Calculated properties

Q: What does PBE0 give for Cd2PbSSe2 (space group No. 119) (using the Cd2HgSSe2 cell parameters)?
A: The calculated band gap Eg is 2.4 eV.

Q: What does MACE-MPA-0+D3(BJ) (machine-learned potential) give for rock-salt NaBr (space group Fm-3m)?
A: The atomic volume is 26 Å^3/atom.
Measurements on NaBr (Fm-3m) find a volume of 26.65 Å³/atom (305 K, diffraction).

Q: What does PBEsol+D3 give for Cl4MgZn (space group No. 10) (remark: without LO-TO splitting)?
A: The highest-frequency Γ mode without LO–TO splitting is 357 cm^-1.

Q: What does vdW-DF give for lead(II) fluoride (PbF2) (space group No. 225)?
A: The calculated Eg (direct) is 4.602 eV.
As measured, it has a band gap of 5.0 eV (cubic).

Task: estimate the revTPSS result for Si3Sn5 (space group No. 1).
Answer: density of states N(E) averaged over approximately EF ± 0.2 eV 0.223 states/eV per atom

Task: estimate the GGA-PBE result for GaSiGe2 (space group P-1) (remark: doubtful).
Answer: density of states N(E) averaged over approximately EF ± 0.4 eV 0.336 states/eV per atom

Task: estimate the PET-OMat-S (machine-learned potential) result for Bi2FeO6Ti (space group No. 12).
Answer: compression modulus 34 GPa

Task: estimate the revPBE result for a sheet of Bi2As2SeS3Te2 (remark: doubtful).
Answer: conduction band minimum below the vacuum level 4.8 eV

Q: What does r2SCAN meta-GGA give for CMg3Te (space group No. 221) (-1.6% biaxial strain parallel to (001))?
A: The calculated Eg (direct) is 0.993 eV.

Task: estimate the LAK result for Ge2Ni2Th (space group No. 139) (-0.75% biaxial strain parallel to (001)).
Answer: calculated band gap Eg 0.0 eV

Task: estimate the GGA-PBE result for Au2K3O2Rb3 (space group No. 115) (+2.4% strain along the [110] axis, no transverse cell relaxation).
Answer: energy relative to the unstrained structure 1.474 meV atom⁻¹ and uniaxial stress σ (positive in tension) 0.676 GPa

Task: estimate the PBEsol+D3(BJ) result for As2B3P (space group No. 44) (+2.4% biaxial strain parallel to (100)).
Answer: atomic volume 13 Å^3/atom